Calculated properties

monoclinic Hg$_{5}$Ir$_{2}$ (No. 12)
functional: HISS
calculated band gap: 0.00 eV

trigonal ZrInNaF$_{6}$ (No. 149)
functional: GW (G0W0@HSE06)
calculated band gap: 7.67 eV

orthorhombic AlBNP (No. 26), +3% (100) biaxial strain
functional: GW (G0W0@r2SCAN)
remark: doubtful: the pseudopotential, basis or grid may have caused an error
calculated band gap: 1.67 eV

hexagonal Cu$_{2}$ScMg (No. 194), at the lattice parameters of MgLaCu$_{2}$
functional: DFT-HSE06
calculated band gap: 0.00 eV

AgCu4 (I4/m)
functional: SCAN+rVV10
calculated band gap: 0.00 eV

L12 Pd3Sn (Pm-3m), +1.5% biaxial strain in the (111) plane, other dimensions held
functional: SG4
calculated band gap: 0.00 eV

3R-MoSe$_{2}$, uniaxially strained by -2.4% along [0001]
functional: r2SCAN+rVV10
calculated band gap: 0.84 eV
expt.: MoSe2 (R3m): optical gap 1.54 eV (nanostructure, 1 layer, photoluminescence)

Au (Fm-3m), +3% uniaxial strain along [110]
functional: DFT-PBEsol
calculated band gap: 0.00 eV
expt.: unstrained Au (Fm-3m): band gap 0 eV (a metal, no gap)

trigonal Cu$_{3}$O (No. 162), at 6 gigapascals
functional: HISS
remark: doubtful
calculated band gap: 0.71 eV

Mg2Hg2SeS3 (Pm)
functional: PBEsol+D3(BJ)
calculated band gap: 0.76 eV

monoclinic C$_{2}$Si$_{3}$ (No. 12)
functional: DFT (LDA)
calculated band gap: 0.00 eV

hexagonal GaNiPtSc (No. 187)
functional: HISS
calculated band gap: 0.00 eV

ScNi2Zn (Immm)
functional: r2SCAN+rVV10
calculated band gap: 0.00 eV

tetragonal rutile SnO$_{2}$, uniaxially strained by -1% along [001]
functional: DFT-HSE06
calculated band gap: 2.98 eV
expt.: unstrained SnO2 (rutile, P42/mnm): band gap 3.8 eV (powder, UV-vis-NIR diffuse reflectance)

ZnS (R3m), +4.5% biaxial strain in the (0001) plane, other dimensions held
functional: DFT-HSE06
calculated band gap: 2.81 eV
expt.: unstrained ZnS (phase not stated): band gap 3.66 eV (300 K, direct)

Pt2Cd (P-3m1)
functional: DFT-r2SCAN
calculated band gap: 0.00 eV

tetragonal CoFe$_{2}$Ge (No. 123), under biaxial strain of +1% in the (100) plane, other dimensions fixed
functional: PBEsol+DMFT
calculated band gap: 0.00 eV

YIr2B2C (I4/mmm)
functional: HSE12
calculated band gap: 0.00 eV

tetragonal Al$_{6}$P$_{2}$As$_{3}$Sb (No. 115)
functional: AM05
calculated band gap: 0.92 eV

trigonal Li$_{2}$O (No. 164)
functional: DFT-HSE06
calculated band gap: 3.55 eV
expt.: Li2O (Fm-3m): band gap 8.0 eV

hexagonal Bi$_{2}$CuSr$_{2}$Li (No. 187)
functional: TPSSh
calculated band gap: 0.28 eV

delafossite InCuO$_{2}$ (No. 166), +1.2% [0001]/[1$\bar{1}$00] shear strain
functional: DFT-HSE06
calculated band gap: 1.70 eV

AgGaSeTe (Cc)
functional: DFT-HSE06
calculated band gap: 1.24 eV

NaCd2GaO4 (I-42m)
functional: DFT-r2SCAN
calculated band gap: 1.45 eV

wolframite NbInO$_{4}$
functional: DD-r2SCANH
calculated band gap: 5.38 eV

orthorhombic NbK$_{3}$O$_{4}$ (No. 44), at the lattice parameters of Tl$_{3}$NbO$_{4}$
functional: DFT-HSE06
calculated band gap: 4.31 eV

hexagonal LiAg$_{2}$Sb (No. 194)
functional: vdW-DF-cx
calculated band gap: 0.00 eV

MnCo2Pb3 (Cmmm)
functional: DFT-HSE06
calculated band gap: 0.00 eV

tetragonal InZnZrHf (No. 139), at 15 gigapascals
functional: r2SCAN+D3(BJ)-ATM
calculated band gap: 0.00 eV

YTa2Si2C (P4/mmm), on the lattice of YMo2Si2C
functional: HISS
calculated band gap: 0.00 eV

Pd4CuGaP (P4/mmm)
functional: r2SCAN+D3(BJ)
calculated band gap: 0.00 eV

YSc6GaN8 (Cmmm)
functional: BEEF-vdW
calculated band gap: 0.36 eV